Simulation summary

With DFT-PBEsol, we obtain for orthorhombic TiIrSi [Pnma] a volume of 14.3 A^3/atom.
With SevenNet-l3i5 (machine-learned potential), we obtain for L11 PtCo a volume of 13.7 A^3/atom. In the lab, PtCo (P4/mmm) shows a volume of 13.34 Å³/atom (diffraction).
With MACE-MPA-0 (machine-learned potential), we obtain for hexagonal Ba$_{2}$TlPCl$_{2}$ [P$\bar{6}$m2] ((0001)-plane biaxial strain: +4.5%) a volume of 38.5 A^3/atom.
With DFT-PBEsol, we obtain for tetragonal TaV$_{7}$ [I4/mmm] a volume of 13.6 A^3/atom.
With DFT-HSE06, we obtain for rhombohedral Ta$_{2}$W$_{3}$Mo$_{2}$ [R$\bar{3}$m] a volume of 16.2 A^3/atom.
Calculations on Nb8Sn3AuC4 [Imm2] with DFT-r2SCAN yield a volume of 15.7 A^3/atom.
Calculations on Li2US3 [C2/m] with DFT-PBEsol yield a volume of 18.8 A^3/atom.
Calculations on monoclinic AgCNS [C2/c] with DFT-PBEsol yield a volume of 17.3 A^3/atom. Measurements on it find a volume of 18.00 Å³/atom (293 K, diffraction).
With DFT-PBEsol, we obtain for trigonal Ag$_{4}$CuIn$_{3}$ [P3m1] ((11$\bar{2}$0)-plane biaxial strain: +1.6%) a volume of 18.6 A^3/atom.
With DFT-r2SCAN, we obtain for orthorhombic Zr$_{2}$CrTi$_{2}$Mn [Cmcm] a volume of 16.7 A^3/atom.
With SevenNet-0 (machine-learned potential), we obtain for rhombohedral Sc$_{4}$PdPt$_{2}$Ga [R$\bar{3}$m] a volume of 18.4 A^3/atom.
With DFT-r2SCAN, we obtain for tetragonal Ta$_{8}$Co [I4/mmm] ((001)-plane biaxial strain: -1%) a volume of 17.0 A^3/atom.
Calculations on tetragonal Sc$_{4}$Sb$_{2}$PTe [P4/mmm] with DFT-r2SCAN yield a volume of 23.8 A^3/atom.
With DFT-r2SCAN, we obtain for tetragonal TaRuCo$_{2}$ [I4/mmm] a volume of 12.7 A^3/atom.
With DFT (LDA), we obtain for β-germanium disulphide a volume of 23.7 A^3/atom. Experiment gives GeS2 (P21/c) a volume of 25.78 Å³/atom (diffraction).
Calculations on cubic Yb$_{3}$InC [Pm$\bar{3}$m] with DFT-r2SCAN (remark: doubtful: two programs disagree under PBEsol) yield a volume of 24.7 A^3/atom.
With DFT-PBEsol, we obtain for tetragonal Y$_{3}$Si$_{2}$C$_{2}$ [I4/mmm] a volume of 17.4 A^3/atom.
With DFT-PBEsol, we obtain for rhombohedral ordered AlAs$_{0.75}$Sb$_{0.25}$ [R3m] (uniaxial [0001] strain of -2%) a volume of 24.2 A^3/atom.
With DFT-PBEsol, we obtain for Cd5SSe3Te [R3m] a volume of 22.7 A^3/atom.
With DFT-PBEsol, we obtain for m-hafnium(IV) oxide ((001)-plane biaxial strain: -0.75%) a volume of 11.2 A^3/atom. Measurements on unstrained HfO2 (P21/c) find a volume of 11.53 Å³/atom (diffraction).
With optPBE-vdW, we obtain for NbVRu4Zn2 [P4/mmm] (-0.5% uniaxial strain along [110]) a volume of 14.4 A^3/atom.
Calculations on CdI2-type vanadium(IV) telluride (uniaxial [0001] strain of +1%) with r2SCAN+rVV10 yield a volume of 26.2 A^3/atom. Experiment gives unstrained VTe2 (C2/m) a volume of 24.47 Å³/atom (diffraction).
With DFT-r2SCAN, we obtain for tetragonal HfCrAu$_{6}$ [P4/mmm] (remark: not the ground state) a volume of 17.8 A^3/atom.
With DFT-PBEsol, we obtain for hexagonal Y$_{5}$Ge$_{3}$ [P6$_{3}$/mcm] (at 3 GPa) a volume of 23.4 A^3/atom.